DFT results

AlSi5Mo2Ru4 (I4/mmm) by PET-OMAD-S (machine-learned potential) → elastic constant C44 97.25 GPa, Poisson's ratio (Hill average) 0.327, longitudinal speed of sound in a polycrystal 6.536 km/s, transverse speed of sound in a polycrystal 3.314 km/s, elastic Debye temperature 472.4 K
ordered GeSe0.25Te0.75 (P4/mmm) by DFT-PBEsol → elastic constant C44 24.89 GPa, Poisson's ratio (Hill average) 0.209, longitudinal speed of sound in a polycrystal 4.212 km/s, transverse speed of sound in a polycrystal 2.554 km/s, elastic Debye temperature 288.3 K
ordered Mg0.2Zn0.8S (I-4m2) by PET-MAD-S 1.6 (machine-learned potential) → elastic constant C44 42.37 GPa, Poisson's ratio (Hill average) 0.313, longitudinal speed of sound in a polycrystal 5.542 km/s, transverse speed of sound in a polycrystal 2.893 km/s, elastic Debye temperature 354.0 K
NbGaO4 (I4_1md) by PET-MAD-S 1.6 (machine-learned potential) → elastic constant C44 94.59 GPa, Poisson's ratio (Hill average) 0.303, longitudinal speed of sound in a polycrystal 7.719 km/s, transverse speed of sound in a polycrystal 4.103 km/s, elastic Debye temperature 616.1 K
TiZn6O8 (Fm-3m) by optPBE-vdW → elastic constant C44 63.46 GPa, Poisson's ratio (Hill average) 0.346, longitudinal speed of sound in a polycrystal 5.958 km/s, transverse speed of sound in a polycrystal 2.894 km/s, elastic Debye temperature 437.0 K
Ir3Si (P4/mmm) by MACE-MPA-0 (machine-learned potential) → elastic constant C44 117.8 GPa, Poisson's ratio (Hill average) 0.335, longitudinal speed of sound in a polycrystal 5.211 km/s, transverse speed of sound in a polycrystal 2.598 km/s, elastic Debye temperature 362.8 K
InAg2Y3 (P4/mmm) by PET-OMAD-S (machine-learned potential) → elastic constant C44 38.28 GPa, Poisson's ratio (Hill average) 0.326, longitudinal speed of sound in a polycrystal 3.784 km/s, transverse speed of sound in a polycrystal 1.922 km/s, elastic Debye temperature 222.8 K
Mg2B (P-3m1) by PET-OMat-S (machine-learned potential) → elastic constant C44 21.70 GPa, Poisson's ratio (Hill average) 0.220, longitudinal speed of sound in a polycrystal 7.513 km/s, transverse speed of sound in a polycrystal 4.501 km/s, elastic Debye temperature 589.8 K
InHg2AgTe4 (I-42m) by DFT-PBEsol → elastic constant C44 20.46 GPa, Poisson's ratio (Hill average) 0.352, longitudinal speed of sound in a polycrystal 2.988 km/s, transverse speed of sound in a polycrystal 1.429 km/s, elastic Debye temperature 148.0 K
NiVTi2 (P4/mmm) by PET-OMat-S (machine-learned potential) → elastic constant C44 57.87 GPa, Poisson's ratio (Hill average) 0.401
Nb2VC2 (R-3m) by MACE-MPA-0 (machine-learned potential) → elastic constant C44 89.39 GPa, Poisson's ratio (Hill average) 0.316, longitudinal speed of sound in a polycrystal 7.836 km/s, transverse speed of sound in a polycrystal 4.065 km/s, elastic Debye temperature 589.4 K
ZnSiN2 (R-3m) by PET-OMAD-S+D3(BJ) (machine-learned potential) → elastic constant C44 54.90 GPa, Poisson's ratio (Hill average) 0.302, longitudinal speed of sound in a polycrystal 8.389 km/s, transverse speed of sound in a polycrystal 4.464 km/s, elastic Debye temperature 732.5 K
RbLiGa2S4 (I-4) by PET-OMAD-S (machine-learned potential) → elastic constant C44 12.72 GPa, Poisson's ratio (Hill average) 0.334, longitudinal speed of sound in a polycrystal 3.871 km/s, transverse speed of sound in a polycrystal 1.931 km/s, elastic Debye temperature 225.8 K
HfTi5CN5 (P3m1) by SevenNet-0 (machine-learned potential) → elastic constant C44 176.6 GPa, Poisson's ratio (Hill average) 0.296, longitudinal speed of sound in a polycrystal 8.139 km/s, transverse speed of sound in a polycrystal 4.381 km/s, elastic Debye temperature 674.6 K
Mg4Bi2O (I4/mmm) by DFT-PBEsol → elastic constant C44 18.28 GPa, Poisson's ratio (Hill average) 0.305, longitudinal speed of sound in a polycrystal 3.837 km/s, transverse speed of sound in a polycrystal 2.031 km/s, elastic Debye temperature 248.1 K
ordered In0.6Al0.4As0.8Sb0.2 (R3m) by PET-MAD-S 1.6 (machine-learned potential) → elastic constant C44 25.57 GPa, Poisson's ratio (Hill average) 0.293, Vickers hardness (empirical estimate) 4.195 GPa, longitudinal speed of sound in a polycrystal 4.366 km/s, transverse speed of sound in a polycrystal 2.361 km/s, elastic Debye temperature 260.5 K
Ga2NiCuCa (I-4m2) by SevenNet-l3i5 (machine-learned potential) → elastic constant C44 18.39 GPa, Poisson's ratio (Hill average) 0.387, longitudinal speed of sound in a polycrystal 4.111 km/s, transverse speed of sound in a polycrystal 1.766 km/s, elastic Debye temperature 228.1 K
GaCd2LiS4 (I-42m) by SevenNet-0 (machine-learned potential) → elastic constant C44 24.92 GPa, Poisson's ratio (Hill average) 0.320, longitudinal speed of sound in a polycrystal 4.101 km/s, transverse speed of sound in a polycrystal 2.108 km/s, elastic Debye temperature 245.9 K
Y2Sc2Ge2N (I4/mmm) by PET-OMat-S (machine-learned potential) → elastic constant C44 42.78 GPa, Poisson's ratio (Hill average) 0.238, longitudinal speed of sound in a polycrystal 5.693 km/s, transverse speed of sound in a polycrystal 3.336 km/s, elastic Debye temperature 404.4 K
Rb2CdZnBi2 (P-6m2) by PET-MAD-S 1.6+D3(BJ) (machine-learned potential) → elastic constant C44 13.08 GPa, Poisson's ratio (Hill average) 0.224, longitudinal speed of sound in a polycrystal 2.783 km/s, transverse speed of sound in a polycrystal 1.660 km/s, elastic Debye temperature 165.2 K
In2Ir2YMg (P-3m1) by SevenNet-0 (machine-learned potential) (remark: doubtful: it relaxed to a cell whose proportions differ from the given one's by over 8%) → elastic constant C44 21.30 GPa, Poisson's ratio (Hill average) 0.401, longitudinal speed of sound in a polycrystal 3.692 km/s, transverse speed of sound in a polycrystal 1.498 km/s, elastic Debye temperature 186.9 K
Ga4Cu2Fe (I4/mmm) by PET-OMat-S (machine-learned potential) → elastic constant C44 50.67 GPa, Poisson's ratio (Hill average) 0.319, longitudinal speed of sound in a polycrystal 4.651 km/s, transverse speed of sound in a polycrystal 2.398 km/s, elastic Debye temperature 328.2 K
Cu2NiSr (R3m) by PET-OMat-S (machine-learned potential) → elastic constant C44 12.96 GPa, Poisson's ratio (Hill average) 0.308, longitudinal speed of sound in a polycrystal 4.032 km/s, transverse speed of sound in a polycrystal 2.125 km/s, elastic Debye temperature 263.0 K
ordered Mg0.25Hg0.75S0.75Se0.25 (R3m) by DFT-PBEsol → elastic constant C44 13.62 GPa, Poisson's ratio (Hill average) 0.374, longitudinal speed of sound in a polycrystal 3.444 km/s, transverse speed of sound in a polycrystal 1.544 km/s, elastic Debye temperature 176.0 K
ordered Sn0.3Ge0.1Si0.6 (R3m) by PET-MAD-S 1.6+D3(BJ) (machine-learned potential) → elastic constant C44 32.93 GPa, Poisson's ratio (Hill average) 0.262, Vickers hardness (empirical estimate) 5.507 GPa, longitudinal speed of sound in a polycrystal 5.259 km/s, transverse speed of sound in a polycrystal 2.987 km/s, elastic Debye temperature 341.5 K
Al3NP2 (P63mc) by DFT-PBEsol → elastic constant C44 39.54 GPa, Poisson's ratio (Hill average) 0.304, Vickers hardness (empirical estimate) 6.997 GPa, longitudinal speed of sound in a polycrystal 7.975 km/s, transverse speed of sound in a polycrystal 4.234 km/s, elastic Debye temperature 550.0 K
Sr2SeF2 (I4/mmm) by PET-MAD-S 1.6 (machine-learned potential) → elastic constant C44 19.41 GPa, Poisson's ratio (Hill average) 0.267, longitudinal speed of sound in a polycrystal 4.473 km/s, transverse speed of sound in a polycrystal 2.522 km/s, elastic Debye temperature 303.9 K
CdKSb (P6_3/mmc) by DFT-PBEsol → elastic constant C44 10.69 GPa, Poisson's ratio (Hill average) 0.226, longitudinal speed of sound in a polycrystal 3.170 km/s, transverse speed of sound in a polycrystal 1.886 km/s, elastic Debye temperature 192.6 K [observed: CdKSb (tetragonal, P4/nmm): longitudinal speed of sound 2.688 km/s (ceramic, 300 K, ultrasonic echometer), transverse speed of sound 1.565 km/s (ceramic, 300 K, ultrasonic echometer)]
ZrTa5C3 (P3m1) by MACE-MPA-0 (machine-learned potential) (remark: doubtful: the cell is unstable against strain in DFT) → elastic constant C44 62.25 GPa, Poisson's ratio (Hill average) 0.329, longitudinal speed of sound in a polycrystal 5.267 km/s, transverse speed of sound in a polycrystal 2.660 km/s, elastic Debye temperature 366.6 K
B7N6As (R3m) by PET-OMat-S (machine-learned potential) (remark: doubtful: the cell is unstable against strain in DFT) → elastic constant C44 9.47 GPa, Poisson's ratio (Hill average) 0.257
AlZnAuSc (F-43m) by DFT-PBEsol → elastic constant C44 59.98 GPa, Poisson's ratio (Hill average) 0.357, longitudinal speed of sound in a polycrystal 4.394 km/s, transverse speed of sound in a polycrystal 2.074 km/s, elastic Debye temperature 272.5 K
Al2SrAs2 (P6_3/mmc) by DFT-PBEsol → elastic constant C44 36.71 GPa, Poisson's ratio (Hill average) 0.233, longitudinal speed of sound in a polycrystal 5.288 km/s, transverse speed of sound in a polycrystal 3.121 km/s, elastic Debye temperature 354.8 K